* intermetallic FePt₃Ni₂ (P2/m, monoclinic), +0.8% equibiaxial strain in (001): GGA-PBEsol lattice constant a 7.794 Å, unit cell dimension b 2.699 Å, unit-cell parameter c 8.014 Å, mass per unit volume 15.95 g/cm3, nearest-neighbor distance averaged over all atoms 2.616 Å, min. Pt–1NN distance 2.610 Å
* intermetallic W₂Re (Fmmm, orthorhombic), +1% equibiaxial strain in (001): SevenNet-l3i5 (machine-learned potential) volume 16.0 Å^3/atom
* intermetallic Ag₅CuSn₆ (P-3m1, trigonal), -1% equibiaxial strain in (0001): CHGNet 0.3.0 (machine-learned potential) volume 23.0 Å^3/atom
* Li₇TaS₆ (lithium tantalum sulfide) (R3, rhombohedral): MACE-MPA-0 (machine-learned potential) C44 25.25 GPa, Hill-averaged Poisson ratio 0.284, longitudinal acoustic velocity (polycrystalline average) 4.885 km s⁻¹, transverse acoustic velocity vT in polycrystalline form 2.681 km s⁻¹, elastic-constant Debye temperature TD 341.2 K
* Al₂TaNbO₈ (aluminum tantalum niobium oxide) (Cm, monoclinic), -2.4% equibiaxial strain in (010): GGA-PBE lattice constant a 11.97 Å, unit cell dimension b 3.865 Å, unit-cell parameter c 6.369 Å, mass per unit volume 5.393 g/cm3, nearest-neighbor distance averaged over all atoms 1.852 Å, min. O–1NN distance 1.774 Å
* intermetallic NiCo₅Pd₂ (P3m1, trigonal), -3% equibiaxial strain in (0001): GGA-PBE electronic density of states near the Fermi level (within about 0.2 eV) 0.890 states/eV per atom, spin polarization near the Fermi level -58.84 %, max. atomic spin moment ms 1.716 μB
* Ge2SeTe, sheet: MS2 (remark: doubtful) me* 0.35 m_e
* D023 MnPd3 (I4/mmm), spins alternating (001) planes: PW91 (remark: doubtful) electronic density of states near the Fermi level (within about 0.4 eV) 0.736 states/eV per atom
* As₄IKO₆ (P6/mmm, hexagonal), +1.5% equibiaxial strain in (0001): GGA-PBE me* 0.37 m_e
* Ru₂Nb₃N₅ (ruthenium niobium nitride) (R-3m, rhombohedral): DFT-LDA electronic density of states near the Fermi level (within about 0.2 eV) 0.342 states/eV per atom
* ordered Sn₀.₁₂₅Ge₀.₈₇₅ (R3, rhombohedral), ε_biax = +3.6% in the (0001) plane, all other strains zero: SCAN electronic density of states near the Fermi level (within about 0.2 eV) 0.272 states/eV per atom
* In₃Ga₃WO₁₂ (indium gallium tungsten oxide) (R3, rhombohedral), ε_biax = +2% in the (0001) plane, all other strains zero: HSE06@PBE calculated bandgap 3.15 eV
* wurtzite CdS: HSE calculated Eg^dir 1.865 eV [observed: band gap = 2.41 eV (wurtzite, direct)]
* CsYHgSe₃ (cesium yttrium mercury selenide) (Cmcm, orthorhombic): DFT-LDA volume 29.2 Å^3/atom [observed: volume = 30.65 Å³/atom (153 K, diffraction)]
* BaSrZr₂O₆ (barium strontium zirconium oxide) (Cmcm, orthorhombic): PW91 calculated Eg^dir 3.478 eV
* Ba₂BrN (R-3m, rhombohedral): HSE06@PBE calculated bandgap 2.02 eV
* intermetallic CoNi₂Al (R-3m, rhombohedral), in the CoCu₂Al lattice: r2SCAN+rVV10 electronic density of states near the Fermi level (within about 0.2 eV) 0.901 states/eV per atom, mean magnitude of the group velocity on the Fermi surface 3.214 10⁵ m/s, spin polarization near the Fermi level -62.55 %, max. atomic spin moment ms 2.096 μB
* HfZr₂TiN₄ (hafnium zirconium titanium nitride) (P2/m, monoclinic): r²SCAN electronic density of states near the Fermi level (within about 0.4 eV) 0.356 states/eV per atom
* WPtS₄ (tungsten platinum sulfide) (P-6m2, hexagonal): PBE+D3(BJ) volume 18.1 Å^3/atom
* BaMgOTe (R3m, rhombohedral): GGA-PBE volume 25.7 Å^3/atom
* S₂Si (P6₂22, hexagonal): DFT-LDA volume 25.4 Å^3/atom [observed: S2Si (I-42d): volume = 21.34 Å³/atom (diffraction)]
* CGeSi₁₄ (P3m1, trigonal), +0.8% axial strain in the [11-20] direction: GGA-PBEsol volume 19.0 Å^3/atom
* ilmenite-type MnO₃Sn: SCAN (remark: not the ground state) total magnetic moment per atom 1.00 μB/atom
* Zr₄Co₇Ge₆ (zirconium cobalt germanide) (Im-3m, cubic): GGA-PBE electronic density of states near the Fermi level (within about 0.4 eV) 0.537 states/eV per atom
* WSeO6 (P4mm): GGA-PBEsol bulk modulus B0 103 GPa
* intermetallic CuZr (Pm-3m, cubic): r²SCAN (remark: doubtful) max. atomic spin moment ms 0.000 μB
* Ge (P6₃/mmc, hexagonal): MACE-MPA-0 (machine-learned potential) volume 19.6 Å^3/atom [observed: Ge (Fd-3m): volume = 22.63 Å³/atom (298 K, diffraction)]
* VNb2CN2 (I4mm): GGA-PBE electronic density of states near the Fermi level (within about 0.2 eV) 0.648 states/eV per atom, spin polarization near the Fermi level 27.76 %, max. atomic spin moment ms 0.853 μB, ħω_p (directional average) 6.152 eV, in-plane Drude plasma frequency 6.904 eV, directionally averaged resistivity–mean free path product 6.674 10⁻¹⁶ Ω m²
* Al₂BN₄Sc (P3m1, trigonal): HSE calculated bandgap 3.49 eV
* WS₃ (tungsten sulfide) (P4/nmm, tetragonal): GGA-PBE volume 33.2 Å^3/atom
* InKP₂S₇ (C2, monoclinic), -0.75% equibiaxial strain in (001): PET-OMat-S (machine-learned potential) volume 26.6 Å^3/atom [observed: unstrained InKP2S7 (C2): volume = 24.74 Å³/atom (diffraction)]
* HfNbSi4 (Amm2): PET-OMat-S (machine-learned potential) heat of formation -0.48 eV/atom